| Formula | Space group | System | Functional | Remark | Result | experimental value |
|---|---|---|---|---|---|---|
| Zr6BSnSi | P-6 | - | revPBE | - | average DOS within approximately ±0.2 eV of the Fermi level 0.691 states/eV per atom | - |
| wurtzite GaAs | - | - | GFN1-xTB (tight binding) | without LO-TO splitting | highest phonon wavenumber at q = 0 (without LO–TO splitting) 216 1/cm | GaAs (P63mc): highest zone-centre phonon 267 cm⁻¹ (nanostructure, Raman scattering at room temperature) |
| LaYGa2O6 | I-42m | - | PBEsol | - | formation energy -2.73 eV atom⁻¹ | - |
| tetragonal LaYCuS$_{4}$ | I4mm | 10 GPa | LDA | - | average DOS within approximately ±0.2 eV of the Fermi level 0.166 states/eV per atom | - |
| NaLiTaNbO6 | R3 | - | PBE | - | average electron effective mass 1.39 m0 | - |
| tetragonal ordered Li$_{0.25}$Cs$_{0.75}$Br$_{0.25}$I$_{0.25}$Cl$_{0.5}$ | P4/mmm | - | PBEsol | - | atomic volume 42.6 A^3/atom | - |
| monoclinic Ti$_{3}$Co$_{2}$Al$_{2}$ | C2/m | - | MACE-MPA-0 (machine-learned potential) | - | formation energy -0.35 eV atom⁻¹ | - |
| LuTaS$_{2}$Se$_{2}$ | - | 2D sheet | PBEsol | - | average DOS within approximately ±0.2 eV of the Fermi level 0.141 states/eV per atom | - |
| orthorhombic Sc$_{3}$Fe$_{4}$Ge$_{4}$ | Immm | - | PBE | - | calculated gap between occupied and unoccupied bands at the sampled k-points (may overestimate the band gap, reported as 0 below 0.1 eV) 0.00 eV | - |
| cubic TaAg$_{3}$ | Pm$\bar{3}$m | in the unit cell of TaIr$_{3}$ | PET-MAD-S 1.6 (machine-learned potential) | - | lowest zone-centre optic mode frequency (negative when imaginary) 128.3 1/cm | - |
| monoclinic PtNi$_{2}$ | P2$_{1}$/m | spin polarization neglected | PBE | - | calculated band-gap energy 0.00 eV | - |
| AlB7As8 | Fmm2 | - | r2SCAN+rVV10 | doubtful | hole eff. mass (directional harmonic avg.) 0.430 m0 | - |
| tetragonal ordered Hf$_{0.5}$Zr$_{0.5}$GeO$_{4}$ | I$\bar{4}$ | +0.8% biaxial strain parallel to (001) | PBE | - | atomic volume 10.8 A^3/atom | - |
| rhombohedral ordered In$_{0.5}$Ga$_{0.5}$N | R3m | - | HSE06 | - | calculated direct band gap 1.027 eV | In0.5Ga0.5N (alloy, wurtzite, P63mc): band gap 1.75 eV (film, 295 K, optical absorption) |
| skutterudite BaFe$_{4}$Sb$_{12}$ | - | - | r2SCAN+rVV10 | doubtful | average DOS within approximately ±0.4 eV of the Fermi level 0.378 states/eV per atom; spin polarization P close to the Fermi level -82.86 % | - |
| trigonal HfZrVN$_{3}$ | P3m1 | - | PBE | doubtful | average DOS within approximately ±0.2 eV of the Fermi level 0.516 states/eV per atom | - |
| tetragonal ordered ZnS$_{0.4}$Se$_{0.4}$Te$_{0.2}$ | I$\bar{4}$m2 | - | PBEsol0 | - | calculated direct band gap 2.753 eV | - |
| CoAg | R-3m | - | PBEsol | - | formation energy 0.45 eV atom⁻¹ | - |
| trigonal Sc$_{5}$AlN$_{6}$ | P31m | - | r2SCAN | - | hole eff. mass (directional harmonic avg.) 0.392 m0 | - |
| tetragonal ordered HgS$_{0.4}$Se$_{0.2}$Te$_{0.4}$ | I4mm | - | optB88-vdW | - | atomic volume 26.0 A^3/atom | - |
| orthorhombic ordered In$_{0.5}$Al$_{0.5}$P$_{0.5}$As$_{0.5}$ | Pmm2 | - | GW (G0W0@PBE) | - | calculated direct band gap 1.824 eV | - |
| hexagonal W$_{2}$AlN | P6$_{3}$/mmc | - | PBE | - | formation energy -0.06 eV atom⁻¹ | - |
| cubic Sb$_{2}$CuSn | Fm$\bar{3}$m | - | PBEsol | - | formation energy 0.32 eV atom⁻¹ | - |
| orthorhombic GeTi$_{2}$O$_{6}$ | C222 | - | r2SCAN | - | hole eff. mass (directional harmonic avg.) 2.342 m0 | - |